DFT results

Ba6MgAu (I4/mmm, no. 139); GGA-PBEsol; volume: 45.7 A^3/atom
HfZrNb2Ga2 (P4/nmm); MS2 (remark: doubtful: it includes the strain energy of another functional's geometry); relative energy vs. P4/mmm ordering: -0.306 meV/atom
D019 Fe3Ga, under biaxial strain of +1.5% in the (0001) plane; GGA-PBEsol; unit-cell parameter a: 5.170 Å; c-axis lattice parameter: 4.076 Å; D_calc: 8.351 g cm⁻³; mean nearest-neighbor separation: 2.493 Å; min. Ga–1NN distance: 2.566 Å; distance from Ga to its farthest first-shell neighbor: 2.586 Å
Pd7Au2 (P-31m, no. 162); EAM (force field); Hill-averaged shear modulus G_H: 41.32 GPa; modulus of elasticity (Hill average): 115.3 GPa; stiffness matrix element C11: 250.0 GPa; stiffness matrix element C12: 154.4 GPa; stiffness matrix element C13: 142.9 GPa; stiffness matrix element C33: 265.5 GPa
zinc hexafluorotitanate (Fm-3m, no. 225); vdW-DF2; Hill-averaged shear modulus G_H: 30.76 GPa; modulus of elasticity (Hill average): 82.01 GPa; stiffness matrix element C11: 167.5 GPa; stiffness matrix element C12: 38.89 GPa; stiffness matrix element C44: 17.85 GPa
L12 FePd3 (Pm-3m, no. 221); RPA@PBEsol (remark: doubtful: it includes the strain energy of another functional's geometry); E_f: -0.21 eV/atom; vs experiment: formation enthalpy = -63.99 kJ/mol, or -0.1658 eV/atom (high-temperature direct synthesis calorimetry)
potassium tetratitanate (C2/m, no. 12), pressure: 4 GPa; GGA-PBEsol; calculated lowest direct bandgap: 3.261 eV; vs experiment: K2Ti4O9 (C2/m) at ambient pressure: band gap = 3.54 eV (optical absorption edge)
CH3N3O2Se (P-1); DFT-LDA (remark: doubtful); electron effective mass m*: 3.81 m_0
WFe4 (I4/m, no. 87); GGA-PBEsol (remark: doubtful); stiffness matrix element C33: 417.3 GPa; stiffness matrix element C44: 192.3 GPa; Poisson's ratio from the Hill-averaged bulk and shear moduli: 0.312; longitudinal acoustic velocity (polycrystalline average): 6.353 km s⁻¹; polycrystalline transverse sound velocity: 3.322 km s⁻¹; Debye temperature derived from elastic moduli: 496.2 K
In6Ag2Ga (P-3m1, no. 164); PET-MAD-S 1.6 (machine-learned potential); E_f: 0.04 eV/atom
CeSi2 (I41/amd); GGA-PBEsol; volume: 19.2 A^3/atom
Ti2PtSiGe (Immm); HSE (remark: doubtful: the average over energy may be far from the value at the Fermi level itself, and can even change the other way); electronic density of states near the Fermi level (within about 0.4 eV): 0.410 states/eV per atom
Na2InBS4 (I-4, no. 82); PET-OMAD-S (machine-learned potential); E_f: -0.79 eV/atom
cadmium diphosphide (Pna2_1, no. 33), under biaxial strain of +1% in the (100) plane; r²SCAN; electron effective mass m*: 0.52 m_0
LaMoO4 (I4_1/amd, no. 141); PBEsol+DMFT; largest local d moment surviving at long times in the paramagnet: 0.824 μB; max. d-shell μ_inst: 1.633 μB
TaC2 (P6/mmm, no. 191), constrained to the TaB2 lattice; r²SCAN; mean nearest-neighbor separation: 2.002 Å; mean bond length between the C site and its 3 nearest neighbours: 1.786 Å